First-principles data

- In₃GaSe₃S (space group Pm), ultrathin sheet, 1L: r2SCAN (remark: doubtful) ionization potential 6.2 eV
- Ti4Co7Ge6 (space group Im-3m), Cu substituting for Co (6-fold site), 1 in 14: PBEsol lattice constant a 7.601 Å, mean distance from the doped site to its 6 nearest neighbours 2.422 Å, change in volume per atom 1.246 %
- K₂PdCl₄ (space group P4/mmm), biaxially strained by +0.75% in the (001) plane: PBEsol lattice constant a 7.037 Å, lattice constant c 4.045 Å [experiment: unstrained K2PdCl4 (P4/mmm): a = 7.026, c = 4.08 Å (diffraction)]
- MgO (space group Fm-3m), (110) surface, 7.4 Å film: PBE ionization potential 4.6 eV [experiment: MgO (Fm-3m): ionisation energy = 6.7 eV (MIES)]
- BaEuTi₂O₆ (space group P4/mmm), N-on-O substitution (site 1 of 2), x_N = 16.7%: PBEsol density of states within about 0.4 eV of the Fermi level 0.446 states/eV per atom, spin polarisation near the Fermi level 94.81 %, net spin moment of the cell 6 μB, largest spin moment on one atom 6.172 μB
- LuYIr₆B₃C (space group P6̄m2): PBE density of states within about 0.4 eV of the Fermi level 0.358 states/eV per atom
- CdHgS₂ (space group Cm), neutral S monovacancy (next to 1 Cd and 3 Hg), (101̄0) biaxial strain ε = -2.4%, 32-atom cell, relative to the pure elements: SevenNet-0 (machine-learned potential) defect formation energy 0.9 eV
- In₂GaAlO₆ (space group P6̄m2), neutral In monovacancy, 30-atom host supercell: PBE net spin moment of the cell 2.998 μB, largest spin moment on one atom 0.299 μB
- CsCl-type LaHg (space group Pm-3m), (110) surface, 8.3 Å film: LDA work function 3.5 eV
- PbCdSeTe (space group R3m), (11-20) surface, 8.7 Å film: HSE06 calculated smallest direct gap 2.458 eV
- PdNi (space group R3̄m): PBE volume 13 Å³ per atom
- GeSSe, ultrathin sheet, -1% in-plane biaxial strain: HSE06 calculated widest gap near the Fermi level 0.501 eV, calculated gap between filled and empty levels 0.501 eV
- SrPtAs (space group P6₃/mmc): PBE density of states within about 0.4 eV of the Fermi level 0.547 states/eV per atom
- BaScGa₈ (space group C2/m), (010) facet, d_slab = 6.9 Å: rev-vdW-DF2 (remark: doubtful: it includes the strain energy of another functional's geometry) surface energy 0.6 J/m²
- H2Cd2O2BrCl (space group P3m1): r2SCAN (remark: doubtful: it includes the strain energy of another functional's geometry) energy of formation -1.2 eV per atom
- Au2CuSn3 (space group P63/mcm): PBE+D3(BJ) density of states within about 0.4 eV of the Fermi level 0.353 states/eV per atom
- Ti₃Co₃GeSi₂ (space group P31m): rSCAN density of states within about 0.4 eV of the Fermi level 0.655 states/eV per atom
- TiMoN₂ (space group P3̄m1), (101̄0) facet, d_slab = 7.3 Å: PBE density of states within about 0.2 eV of the Fermi level 0.569 states/eV per atom
- CoAgAl2 (space group P4/mmm), Pb substituting for Al, 1 in 16: PBEsol density of states within about 0.4 eV of the Fermi level 0.384 states/eV per atom, spin polarisation near the Fermi level -3.45 %, net spin moment of the cell 4.409 μB, largest spin moment on one atom 0.587 μB
- VWSi (space group P6̄2m): PBEsol energy of formation -0.3 eV per atom
- BaTiS3 (space group Pm-3m): r2SCAN lattice constant a 4.820 Å, density 4.173 g/cm³, mean distance to the nearest neighbour 2.610 Å, mean distance from S to its 2 nearest neighbours 2.410 Å
- HfTiSi₂ (space group Pmc2₁), (010) facet, d_slab = 15.3 Å: PET-OMat-S (machine-learned potential) surface energy 2.2 J/m²
- HfTaC₂ (space group R3̄m): PBE lattice constant a 3.217 Å, lattice constant c 15.83 Å
- HfMoCo4 (space group F-43m), neutral Mo-on-Co antisite, 24-atom cell: PBEsol mean outward shift of the defect site's first shell of neighbours 0.023 Å, largest shift of a host atom 0.120 Å